DFT results

Crystal & Case & Method & Volume [Å³ per atom] & experimental value \\
\hline
rock-salt VC & -1% (001) biaxial strain & r2SCAN & 8.8 & unstrained VC (Fm-3m): volume 9.14 Å³/atom (diffraction) \\